Cs2MgI3Cl (No. 71)
functional: GGA-PBEsol
volume per atom: 40.1 Å³/atom

Ag2GeTeO6 (No. 146)
functional: GGA-PBEsol
volume per atom: 12.8 Å³/atom

tetragonal YSi2
functional: r²SCAN
volume per atom: 19.2 Å³/atom
experiment: YSi2 (P6/mmm): volume = 17.53 Å³/atom (diffraction)

Ga3In2As4Sb (No. 44)
functional: GGA-PBEsol
volume per atom: 26.0 Å³/atom

YInSb2S8 (C2/m)
functional: HSE06+D3(BJ)
volume per atom: 22.4 Å³/atom

intermetallic Cs4Cu3Ag (No. 25)
functional: vdW-DF-cx
volume per atom: 37.4 Å³/atom

magnesium zinc sulfide MgZn2S3 (No. 71)
functional: HSE
volume per atom: 16.8 Å³/atom

InGa3N4 (R3m)
functional: r2SCAN+D4
volume per atom: 12.3 Å³/atom

barium copper phosphide BaCu2P4 (No. 70)
functional: r²SCAN
volume per atom: 21.1 Å³/atom

intermetallic Mo2RhCo (No. 47), +2.4% uniaxial strain along [001]
functional: r²SCAN
volume per atom: 13.8 Å³/atom

intermetallic Ca2Ni2Ga (No. 12)
functional: HSE
volume per atom: 19.8 Å³/atom

hafnium sulfide Hf2S (No. 194)
functional: r²SCAN
volume per atom: 19.3 Å³/atom

hafnium zirconium sulfide HfZr2S6 (No. 162)
functional: rVV10
volume per atom: 23.0 Å³/atom

mercury cadmium telluride HgCd3Te4 (No. 121)
functional: GGA-PBEsol
volume per atom: 34.3 Å³/atom

tungsten molybdenum telluride WMoTe4 (No. 160)
functional: LDA
volume per atom: 24.4 Å³/atom

PbGeTe3 (No. 162)
functional: LDA
volume per atom: 30.7 Å³/atom